compound & symmetry & case & functional & result & measured \\
\hline
Pt$_3$PdGeSi$_3$ & Pm & +1.6% biaxial strain in the (001) plane & GGA-PBE & volume per atom 15.9 Å^3/atom & - \\
In$_2$GaAs$_2$Sb & Cm & +1.6% biaxial strain in the (100) plane & GGA-PBEsol & strain energy 4.589 meV/atom; average in-plane stress (tensile positive) 1.623 GPa & - \\
Mg$_3$Cu$_2$O$_5$ & R$\bar{3}$m & - & MACE-MPA-0 (machine-learned potential) & c$_{11}$ 177.1 GPa; c$_{12}$ 213.6 GPa; c$_{13}$ 98.69 GPa; c$_{33}$ 279.6 GPa; c$_{44}$ -239.6 GPa & - \\
LiHS & Pmc2$_1$ & - & r²SCAN & computed smallest valence-to-conduction band gap at the same k-point 4.009 eV & - \\
K$_2$CdSe$_2$O$_6$ & R$\bar{3}$m & -1% biaxial strain in the (0001) plane & GGA-PBEsol & volume per atom 16.0 Å^3/atom & unstrained K2CdSe2O6 (R-3m): volume = 16.14 Å³/atom (298 K, diffraction) \\
VSe$_2$ & P$\bar{3}$m1 & +2.25% biaxial strain in the (0001) plane & PBE+D3(BJ) & volume per atom 19.2 Å^3/atom & - \\
In$_3$Ga$_2$AlP$_6$ & Cm & +1% uniaxial strain along [100] & r²SCAN & volume per atom 23.1 Å^3/atom & - \\
FeTi$_2$S$_3$Se & Cm & - & vdW-DF-C09 & volume per atom 15.5 Å^3/atom & - \\
BaCaTi$_2$O$_6$ & Imm2 & -2% uniaxial strain along [100] & GGA-PBE & volume per atom 12.5 Å^3/atom & - \\
FeScO$_3$ & R32 & on the lattice of FeGaO3 & AM05 & magnetization M 0.00 Bohr magnetons per atom & - \\
Zr$_2$GeSiO$_8$ & Cmmm & - & MACE-MPA-0 (machine-learned potential) & volume per atom 11.0 Å^3/atom & - \\
TaNbGe$_4$ & F222 & - & PET-MAD-S 1.6 (machine-learned potential) & formation energy -0.26 eV atom⁻¹ & - \\
Pb$_3$ZrTi$_2$O$_9$ & Pmm2 & +1% biaxial strain in the (010) plane & DFT-LDA & volume per atom 13.1 Å^3/atom & - \\
LuAg & Pm-3m & - & GGA-PBE & computed energy gap 0.00 eV & band gap = 0 eV (B2 (CsCl type), a metal, no gap) \\
AlB$_2$Sb$_2$P & P3m1 & - & PW91 & mean density of states in a window of roughly ±0.4 eV centred on E$_F$ 0.218 states/eV per atom & - \\
LaScO$_3$ & P$\bar{3}$m1 & - & r²SCAN & orientationally averaged effective hole mass (harmonic average) 3.598 m0 & - \\